Computed values

1. Ta2NbN3 (Cm): PBEsol Debye characteristic temperature from elastic data 655.0 K
2. LiHfNO (Pmmn): HSE06 theoretical E_gap 3.1 eV
3. TiNiPtAl (F-43m): PET-OMat-S (machine-learned potential) second-order elastic constant C11 142.6 GPa, second-order elastic constant C12 207.1 GPa, second-order elastic constant C13 173.7 GPa, second-order elastic constant C33 177.4 GPa, second-order elastic constant C44 52.26 GPa
4. Cs2LiSb (F-43m): MACE-MPA-0+D3(BJ) (machine-learned potential) lowest Γ-point phonon frequency excluding acoustic modes (imaginary reported as negative) 58.38 cm^-1
5. RbBTiO4 (F-43m): HSE06 theoretical E_gap 5.7 eV
6. Ba2Ag5BiSe2S4 (C2/m): optB86b-vdW (remark: doubtful: it includes the strain energy of another functional's geometry) mixing enthalpy with respect to C2/m Ba2Ag5BiS6 and C2/m Ba2Ag5BiSe6 3.83 meV atom⁻¹
7. V6IrNi (Pm-3): r2SCAN ΔEf -0.4 eV per atom
8. lonsdaleite Si, +4.5% shear strain between [1-100] and [0001]: HSE06 mean nearest-neighbour (NN) spacing 2.341 Å, shortest center-to-vertex distance in the Si coordination polyhedron 2.339 Å, distance from silicon to the furthest atom in its first coordination sphere 2.369 Å
9. Sr3PbO4 (Amm2), +3% biaxial strain in the (100) plane: PET-OMat-S (machine-learned potential) volume per atom 19 Å^3/atom
10. Ti3Co (Immm): PBEsol DOS near EF (about ±0.2 eV) 1.188 states/eV per atom, average band velocity magnitude at EF 2.431 10⁵ m/s, GH 56.01 GPa, Young's modulus E in the Hill approximation 148.7 GPa, ν (Hill average) 0.328, polycrystalline longitudinal elastic wave velocity vl 6.110 km s⁻¹
11. Y2PtSi (Amm2): HSE06 volume per atom 22 Å^3/atom
12. Sr2PdAlGa2 (P-6m2): vdW-DF2 DOS near EF (about ±0.4 eV) 0.636 states/eV per atom, mixing enthalpy with respect to P-6m2 Sr2PdGa3 and P-6m2 Sr2PdAl3 3.084 meV atom⁻¹
13. WRu2Ga (Fm-3m): r2SCAN-L ΔEf -0.1 eV per atom
14. wurtzite ZnO (P63mc), -3% biaxial strain in the (10-10) plane, other dimensions held: r2SCAN strain energy 22.96 meV atom⁻¹, mean biaxial stress (tension positive) -10.98 GPa
15. AuAlS2 (C2/c), +1.5% biaxial strain in the (001) plane: PBEsol (remark: doubtful) average electronic part of the relative permittivity 9.173, direction-averaged n(0) 3.029
16. Cu3TaS2Te2 (Cmm2): DSH theoretical smallest valence-to-conduction band gap at the same k-point 2.737 eV
17. ZnGeO3 (R-3c): MACE-MPA-0 (machine-learned potential) ΔEf -1.5 eV per atom
18. IrPTe (Pmn21): r2SCAN ΔEf -0.5 eV per atom
19. Sr2IrZnC (P4/mmm), on the lattice of Sr2IrAuC: MS0 DOS near EF (about ±0.2 eV) 0.466 states/eV per atom
20. Li2O (Pnma): r2SCAN (remark: without LO-TO splitting) top zone-centre optical mode 687 cm^-1 [observed: Li2O (antifluorite, Fm-3m): highest zone-centre phonon = 520 cm⁻¹ (powder, Raman spectroscopy)]
21. Ni4Zn3Al (I4/mmm), on the lattice of Pt4Zn3Al: r2SCAN mean nearest-neighbour (NN) spacing 2.645 Å, average nearest-neighbor distance at the 12-coordinate Ni site 2.727 Å
22. La3LuLi4O4 (I4mm), on the lattice of La3LuAg4O4: r2SCAN (remark: without LO-TO splitting) top zone-centre optical mode 563 cm^-1
23. Be3ZnSe4 (P-43m), at 5 GPa: HSE06 theoretical smallest valence-to-conduction band gap at the same k-point 3.433 eV
24. In2Ga2BN5 (R3m): r2SCAN theoretical E_gap 0.7 eV
25. Pd4InGaAl4 (C2/m): r2SCAN volume per atom 17 Å^3/atom
26. AuCu6Ge (P-6m2): r2SCAN theoretical E_gap 0.0 eV
27. Na2TiF6 (P-62m): TASK (remark: doubtful) directionally averaged hole effective mass (harmonic mean) 6.107 m_0
28. RuCo2Ag (P3m1), at 3 GPa: PBEsol+DMFT largest local d moment surviving at long times in the paramagnet 1.063 μ_B, largest equal-time local magnetic moment of any d shell 1.715 μ_B, ratio of the quasiparticle effective mass to the band mass 2.377
29. Hf3TaC4 (P4/mmm): PBEsol second-order elastic constant C33 599.7 GPa, second-order elastic constant C44 190.3 GPa, ν (Hill average) 0.195, polycrystalline longitudinal elastic wave velocity vl 6.407 km s⁻¹, transverse elastic wave velocity in the polycrystal 3.944 km s⁻¹, Debye characteristic temperature from elastic data 568.2 K
30. CuZn3Te4 (P-43m), -1% biaxial strain in the (110) plane: r2SCAN (remark: without LO-TO splitting) top zone-centre optical mode 185 cm^-1
31. MgHg2SSe2 (Cmc21): HISS theoretical E_gap 1.7 eV
32. Ni7Ge (Fm-3m), +3.6% biaxial strain in the (001) plane: r2SCAN+rVV10 volume per atom 11 Å^3/atom